Calculated properties

With PBEsol, we obtain for Ag2PdF3Br [Amm2, no. 38] a lowest ω_opt(Γ) (< 0 if imaginary) of -30.29 cm⁻¹. With PBEsol, we obtain for PbSi4O9 [C2, no. 5] a compression modulus of 142 GPa. Calculations on Ga3PO7 [R3m, no. 160] with WC yield a calculated bandgap of 3.26 eV. Calculations on NaCaIrH6 [P4/nmm] (+1.6% biaxial strain in the (001) plane) with HSE06 (remark: doubtful) yield a hole effective mass (harmonic mean over directions) of 2.704 m0. Calculations on Na2AlGaSSe3 [P1] (on the lattice of Cu2AlGaSSe3) with HSE06 yield an electron band mass of 0.27 m0. With LAK, we obtain for Cd2SeTe [P4/nmm, no. 129] (+1.5% strain applied along the [100] axis) a mean density of states in a window of roughly ±0.2 eV centred on E_F of 0.160 states/eV per atom. Calculations on Cs3RbI4 [Im-3m, no. 229] with rev-vdW-DF2 yield a lowest ω_opt(Γ) (< 0 if imaginary) of 26.47 cm⁻¹. With vdW-DF, we obtain for NaLiZnO2 [P3m1] (-3.6% uniaxial strain along [0001]) a hole effective mass (harmonic mean over directions) of 1.183 m0, a strain energy of 4.947 meV/atom and a uniaxial stress (tension positive) of -3.720 GPa. With PBEsol+SOC, we obtain for Ba2UZnO6 [Fm-3m] (+4.5% biaxial strain in the (001) plane) a V/N of 15.2 A^3/atom. Calculations on Zr4SeS5Te2 [P1, no. 1] with r2SCAN+D3(BJ) yield a crystallographic density D_x of 4.660 g/cm3, an average nearest-neighbor distance of 2.622 Å, a unit cell dimension a of 7.294 Å, a lattice constant b of 7.308 Å, a c of 7.514 Å and a mean bond length between the Zr site and its 6 nearest neighbours of 2.665 Å. Calculations on BiCuO2 [R-3m, no. 166] with r2SCAN yield a heat of formation of -0.88 eV/atom. With HSE06, we obtain for ZnSb2 [P-3m1, no. 164] a calculated bandgap of 0.00 eV. With PBEsol, we obtain for Bi12HfO20 [I23, no. 197] (biaxially strained by +1.2% in the (001) plane) a hole effective mass (harmonic mean over directions) of 0.905 m0, a strain energy of 1.528 meV/atom and an avg. in-plane stress (+ = tension) of 1.583 GPa. With MACE-MPA-0 (machine-learned potential), we obtain for KBaAgHfS4 [P-42c, no. 112] a lowest ω_opt(Γ) (< 0 if imaginary) of -66.16 cm⁻¹. With r2SCAN, we obtain for Ni3AgSb2Bi [Cm, no. 8] a crystallographic density D_x of 9.596 g/cm3, an average nearest-neighbor distance of 2.553 Å, a unit cell dimension a of 12.50 Å, a lattice constant b of 4.106 Å, a c of 5.044 Å and a β (conventional cell) of 100.1 deg. With LDA, we obtain for C4Br4S3 [P-1, no. 2] (pressure: 2 GPa) an electron band mass of 1.41 m0. Calculations on Sn2TeSe6 [P-31m] with LAK (remark: doubtful: it includes the strain energy of another functional's geometry) yield a heat of formation of -0.17 eV/atom. With r2SCAN, we obtain for GaAl3As2P2 [Pm, no. 6] a unit cell dimension a of 5.561 Å, a lattice constant b of 3.940 Å, a c of 7.883 Å, a crystallographic density D_x of 3.486 g/cm3, an average nearest-neighbor distance of 2.387 Å and a β (conventional cell) of 90.02 deg. With HSE06, we obtain for beta-tungstic oxide [Pbcn, no. 60] (+3.6% uniaxial deformation along [001], cell otherwise fixed) an electron band mass of 0.42 m0. Experiment gives unstrained WO3 (P21/c) an electron mass of 0.9 m_e (298 K, approximate value). Calculations on Ag9Cu [C2/m, no. 12] (pressure: 4 GPa) with PET-OMat-S (machine-learned potential) yield a V/N of 16.6 A^3/atom. With LDA, we obtain for TiWPtCu [Pm, no. 6] (remark: doubtful: it includes the strain energy of another functional's geometry) a heat of formation of -0.22 eV/atom. With PBEsol, we obtain for Bi2O2Se [I4/mmm] a V/N of 18.2 A^3/atom. When it is measured, the volume is 18.49 Å³/atom (diffraction). With LDA, we obtain for Cu5S4Te [I-4, no. 82] a V/N of 17.7 A^3/atom. Calculations on ZnAg2Mn2O6 [R-3, no. 148] with MVS yield a net spin moment of 0.55 Bohr magnetons per atom. With PET-OMat-S (machine-learned potential), we obtain for Fe6InSb [P4/mmm, no. 123] (biaxially strained by +1.2% in the (001) plane) a strain energy of 1.647 meV/atom and an avg. in-plane stress (+ = tension) of 1.518 GPa. With MACE-MPA-0+D3(BJ) (machine-learned potential), we obtain for ZnInPTe [R3m, no. 160] a heat of formation of -0.28 eV/atom. Calculations on Ba2NiAs2 [I4/mmm, no. 139] with r2SCAN yield a net spin moment of 0.39 Bohr magnetons per atom. With vdW-DF-cx, we obtain for Y2Ni4AlSi3 [P-4m2, no. 115] a calculated bandgap of 0.00 eV. Calculations on Ge2SiN4 [I-42d, no. 122] (+2% uniaxial deformation along [001], cell otherwise fixed) with GW (G0W0@r2SCAN) yield a calculated direct band gap of 4.460 eV and a median optical transition energy E_med of 10.72 eV. With PET-OMat-S (machine-learned potential), we obtain for Sc4MnPd2Zn [R-3m, no. 166] a Voigt–Reuss–Hill shear modulus of 33.88 GPa, an E_Hill of 90.03 GPa, a C11 of 137.2 GPa, a C12 of 69.44 GPa, a C13 of 58.76 GPa and a C33 of 140.2 GPa. With r2SCAN, we obtain for Y2Ag2Al3 [C2/m] a V/N of 20.5 A^3/atom. Calculations on Ag2HgSnSe3Te [Cm, no. 8] with MACE-MPA-0+D3(BJ) (machine-learned potential) yield a compression modulus of 37 GPa.